DFT results

We ran r²SCAN on Sn6Fe6Sc (P6/mmm, hexagonal) and found that its bulk modulus is 107 GPa. When AuBi3Se2 (Cmmm, orthorhombic) is calculated with r2SCAN+rVV10, the bulk modulus is 50 GPa. When ZnZr3(101) surface (I4/mmm, tetragonal) is calculated with r²SCAN, the surface energy is 1.8 J/m2. We ran r2SCAN+U on FeRb3O3(11-1) surface (C2/m, monoclinic) (remark: with the H2O split) and found that its adsorption energy of H2O on a metal or metalloid ion is -1.84 eV and its adsorption energy of H2O on a metal or metalloid ion less that of NH3 is -1.16 eV. When RhIn31Te16S32(110) surface (Cm, monoclinic) is calculated with r²SCAN (remark: may be polar), the surface energy is 0.4 J/m2. We ran B3LYP on In8Bi8CaSr7Ba8O48 (P1, triclinic) and found that its net magnetic moment is 0.0 μB/atom. When zinc-blende aluminum phosphide (F-43m, cubic) (without spin polarization) is calculated with r2SCAN+rVV10, the volume is 20 Å³/atom. When In16TaTi47 (Cm, monoclinic) is calculated with r²SCAN, the density is 6.05 g/cm³, the cohesive energy is 4.35 eV/atom and the states at Fermi level is 0.748 per eV per atom. We ran r²SCAN on AlGa4Fe(110) surface (I4/mcm, tetragonal) (remark: on the first side of (110), N next to Al and Fe, H to Fe) and found that its energy of NH3's fragments side by side in r2SCAN is -0.79 eV. We ran HSE06 on MgZrO3 (R-3) and found that its theoretical least direct gap is 6.24 eV and its theoretical band gap with spin-orbit coupling is 6.22 eV. When NiErAs(10-14) surface (P6_3/mmc, hexagonal) is calculated with RPBE, the adsorption energy of whole N2 in RPBE is -0.78 eV. We ran G0W0 with spin-orbit coupling on In2Ag2SiSe6 (Cc, monoclinic) and found that its theoretical band gap is 1.6 eV. In the lab, In2Ag2SiSe6 (Cc) shows an optical gap of 1.72 eV (single crystal, 200 K). We ran HSE06 on Zr3GeO8 (I-42m, tetragonal) and found that its theoretical least direct gap is 5.93 eV. When CdAg2SiTe2Se2 (P1, triclinic) is calculated with r2SCAN+rVV10, the volume is 28 Å³/atom. When a neutral Cd-site vacancy in ordered CdTe0.5S0.5 (Pmc2_1, orthorhombic) is calculated with r2SCAN+rVV10, the change of the net moment by a vacancy is 0.00 μB. When CuIn3P2Te2 (P-4m2) is calculated with HSE06, the complexity factor of the holes in HSE06 is 0.8, the hole mass in HSE06, in the lightest direction is 0.27 mₑ, the hole mass in HSE06, in the heaviest direction is 0.81 mₑ, the least vertical distance from the holes' band to the next, near its edge, in HSE06 is 0.16 eV, the assured complexity factor of the holes in HSE06 is 0.8 and the assured density-of-states mass of the holes in HSE06 is 0.31 mₑ. We ran r2SCAN+U+rVV10 on calcite-type manganese carbonate and found that its largest atomic moment is 4.29 μB, its magnetisation is 0.00 T and its lead of parallel spins over the best other order is -12 meV per magnetic atom. As measured, it has an ordered moment of 5 μB (calcite, for Mn). We ran r²SCAN on TiSc4N5 (I4/mmm, tetragonal) and found that its elongation of the equilibrium shape is 1.01, its flatness of the equilibrium shape is 1, its mean surface energy of the equilibrium shape is 1.33 J/m², its formation energy of a 5 nm particle is -1.987 eV per atom and its sphericity of the equilibrium shape is 0.81. When CuGeAsS (Pca21) is calculated with r2SCAN+rVV10, the bulk modulus is 79 GPa. When SrSiN2 (P2_1/c, monoclinic) is calculated with HSE06, the theoretical band gap is 4.1 eV. Measurements on SrSiN2 (P21/c) find an optical gap of 4.2 eV (roughly, at an unstated temperature). When Sn8Zn3Cd4NiSb16 (I-4, tetragonal) is calculated with r2SCANh, the density is 5.76 g/cm³ and the energy above competing phases is 41 meV/atom. We ran r²SCAN on the (10-12) surface of Ru2B3 (P63/mmc) and found that its surface energy is 2.9 J/m2. We ran B3LYP on Y4ScIn3As8O32 (I-42m, tetragonal) and found that its volume is 13 Å³/atom. We ran the study of a defect (r2SCAN, against HSE06's band edges) on a Cu interstitial in PtGe64 (R-3m, rhombohedral) and found that its defect's formation energy in mid-gap, under the growth that favours it is 1.37 eV and its interstitial's formation energy in mid-gap, from its element is 1.37 eV. We ran r²SCAN on BiAl18Ni9Mn8 (C2/m, monoclinic) (remark: the magnetic order is undecided) and found that its largest atomic moment is 3.37 μB, its magnetisation is 0.60 T, its size of the spin polarisation at Fermi level is 13 % and its lead of parallel spins over the best other order is 1 meV per magnetic atom. We ran r²SCAN on NiZrBC (P4/nmm, tetragonal) and found that its density is 6.73 g/cm³, its energy above competing phases is -14 meV/atom, its cohesive energy is 6.74 eV/atom and its states at Fermi level is 0.48 per eV per atom. We ran r2SCAN+rVV10 on the (110) surface of PbSbO2I (I4mm) and found that its surface energy is 0.4 J/m2. When InAuCu3 (Pnma, orthorhombic) is calculated with r²SCAN, the density is 11.27 g/cm³, the energy above competing phases is 84 meV/atom, the cohesive energy is 3.53 eV/atom and the states at Fermi level is 0.26 per eV per atom. We ran r2SCAN+rVV10 on δ′-SrSiO3 (P21/c) and found that its density is 4.04 g/cm³, its energy above competing phases is 16 meV/atom and its cohesive energy is 6.36 eV/atom. Experiment gives SrSiO3 (hexagonal SrSiO3) a density of 3.65 g/cm³ (single crystal). When TaZrN(001) surface (P4/nmm, tetragonal) is calculated with r²SCAN, the work function is 2.9 eV. We ran PBEsol on InAg3Sr2 (Cm, monoclinic) and found that its bulk modulus is 48 GPa. When Zn4Cd12TeSe15 (R3m, rhombohedral) is calculated with HSE06, the theoretical band gap is 1.6 eV.